Calculated properties

Q: What does DFT-PBE give for Fe2Co2PtNi7 in Pmm2 (+3% biaxial strain in the (001) plane)?
A: The volume is 11.7 Å³/atom.

Q: What does DFT-PBEsol give for Ti3GeO8 in Cm, No. 8 ((100) biaxial strain, ε = -1.5%)?
A: The volume is 11.1 Å³/atom.

Q: What does DFT (LDA) give for wurtzite BP in P63mc, No. 186?
A: The volume is 11.3 Å³/atom.
Measurements on BP (F-43m) find a volume of 11.77 Å³/atom (diffraction).

Q: What does DFT-PBEsol give for zinc-blende ZnS in F-43m, No. 216?
A: The volume is 19.2 Å³/atom.
Experimentally, it has a volume of 19.84 Å³/atom (diffraction).

Task: estimate the DFT-PBEsol result for rock-salt ZrN (under 7.5 GPa).
Answer: volume 11.5 Å³/atom
Experimentally, ZrN (Fm-3m) at ambient pressure has a volume of 11.99 Å³/atom (diffraction).

Q: What does DFT (LDA) give for L12 PdCu3 ((001) biaxial strain, ε = -1%)?
A: The volume is 11.7 Å³/atom.
Experiment gives unstrained PdCu3 (Pm-3m) a volume of 12.56 Å³/atom (diffraction).

Q: What does DFT-r2SCAN give for ZnSiO3 in Ibam, No. 72 (uniaxial [100] strain of +0.75%)?
A: The volume is 13.9 Å³/atom.
Experimentally, unstrained ZnSiO3 (C2/c) has a volume of 11.05 Å³/atom (diffraction).

Task: estimate the PET-OMat-S (machine-learned potential) result for VGeSi in F222 (+1.6% biaxial strain in the (010) plane).
Answer: volume 14.1 Å³/atom

Task: estimate the MACE-MPA-0 (machine-learned potential) result for ScGaO3 in Cm.
Answer: volume 12.1 Å³/atom

Task: estimate the PET-OMat-S (machine-learned potential) result for MnSe in P63/mmc, No. 194 (uniaxial [0001] strain of +1%).
Answer: volume 19.3 Å³/atom
In experiments on unstrained MnSe (P63mc), the volume is 24.70 Å³/atom (diffraction).

Q: What does DFT (LDA) give for Cu2OSe in C2?
A: The volume is 14.2 Å³/atom.

Task: estimate the RPBE result for rock-salt PbTe in Fm-3m (at 3 GPa).
Answer: volume 34.0 Å³/atom
In the lab, PbTe (Fm-3m) at ambient pressure shows a volume of 33.60 Å³/atom (diffraction).

Task: estimate the PET-OMat-S (machine-learned potential) result for Rb2Cr2O7 in C2/c, No. 15 (uniaxial [010] strain of +3%).
Answer: volume 20.1 Å³/atom
Experimentally, unstrained Rb2Cr2O7 (C2/c) has a volume of 17.69 Å³/atom (diffraction).

Q: What does DFT-r2SCAN give for In4Al2B2Sb3As5 in Amm2, No. 38?
A: The volume is 25.1 Å³/atom.

Task: estimate the DFT-PBEsol result for InGaAs2 in P3m1 (-1% biaxial strain in the (0001) plane).
Answer: volume 25.6 Å³/atom

Task: estimate the DFT-r2SCAN result for ZrTiNb4N6 in C2 (at 6 GPa).
Answer: volume 10.6 Å³/atom

Q: What does PET-OMAD-S+D3(BJ) (machine-learned potential) give for WMoS2Te2 in P3m1 (-1% biaxial strain in the (0001) plane)?
A: The volume is 19.1 Å³/atom.

Task: estimate the DFT (LDA) result for Cd3Mg4O7 in Imm2 (+1% uniaxial strain along [010]).
Answer: volume 13.4 Å³/atom

Task: estimate the MACE-MPA-0 (machine-learned potential) result for ordered Zr0.5Hf0.5O2 in P21/m, No. 11.
Answer: volume 12.1 Å³/atom

Q: What does DFT-PBEsol give for ZnOsAs2 in R3m, No. 160?
A: The volume is 21.2 Å³/atom.

Task: estimate the DFT-PBEsol result for HfZrTi2O8 in C222, No. 21 (uniaxial [001] strain of -0.8%).
Answer: volume 12.7 Å³/atom

Q: What does PBE+D3(BJ) give for MoWS2Se2 in P3m1, No. 156?
A: The volume is 18.5 Å³/atom.

Q: What does DFT-PBEsol give for TaPd5 in F-43m, No. 216?
A: The volume is 15.3 Å³/atom.

Task: estimate the DFT-PBE result for Mg2GeSnO6 in Cc, No. 9.
Answer: volume 13.2 Å³/atom